First-principles data

Experimentally, Ta2O5 (phase not stated) has a formation enthalpy of -2090 kJ/mol (298 K).
Task: estimate the r²SCAN result for Ta2O5 (C2/m, No. 12) (remark: doubtful: a label or description may not fit the structure that was computed).
Answer: energy of formation -2.94 eV per atom

Q: What does optB86b-vdW give for Ga3AlSb4 (P3m1)?
A: The energy of formation is -0.12 eV per atom.

Q: What does HSE06 give for MnSi2 (Fm-3m)?
A: The energy of formation is 0.29 eV per atom.

Task: estimate the HSE06 result for Ba2AgCu (R3m, No. 160).
Answer: energy of formation -0.15 eV per atom

Q: What does PBEsol give for KRbAuBr3I (Pm)?
A: The energy of formation is -1.15 eV per atom.

Q: What does PBEsol give for Cu3Ag (I4/mmm, No. 139)?
A: The energy of formation is 0.08 eV per atom.

Q: What does r2SCAN+rVV10 give for Ta2RuN (P-6m2)?
A: The energy of formation is -0.57 eV per atom.

Task: estimate the PET-OMat-S (machine-learned potential) result for Co4Ti3Fe (Im-3m).
Answer: energy of formation -0.30 eV per atom

Q: What does r2SCAN+D3(BJ) give for Ti5SnIn2O2 (I4/mmm, No. 139)?
A: The energy of formation is -1.08 eV per atom.

Q: What does PBEsol give for NaAu3TiS4 (P-43m)?
A: The energy of formation is -0.61 eV per atom.

Q: What does PET-MAD-S 1.6 (machine-learned potential) give for Mg3Zn3S2Se4 (Cm, No. 8)?
A: The energy of formation is -1.21 eV per atom.

Q: What does r2SCAN+D3(BJ) give for Bi4SSe3Te2 (R3m)?
A: The energy of formation is -0.37 eV per atom.

Task: estimate the r2SCAN+rVV10 result for LaFe2SiP (I4mm, No. 107).
Answer: energy of formation -0.68 eV per atom

Q: What does PET-OMat-S (machine-learned potential) give for CsRb2Au3 (P4/mmm, No. 123)?
A: The energy of formation is -0.31 eV per atom.

Experiment gives PtGe (Pnma) a formation enthalpy of -91 kJ/mol (by direct synthesis calorimetry).
Task: estimate the PET-OMAD-S (machine-learned potential) result for MnP-type PtGe (Pnma, No. 62).
Answer: energy of formation -0.51 eV per atom

Task: estimate the LAK result for MgPdAu6 (I4/mmm, No. 139) (remark: doubtful: it includes the strain energy of another functional's geometry).
Answer: energy of formation -0.19 eV per atom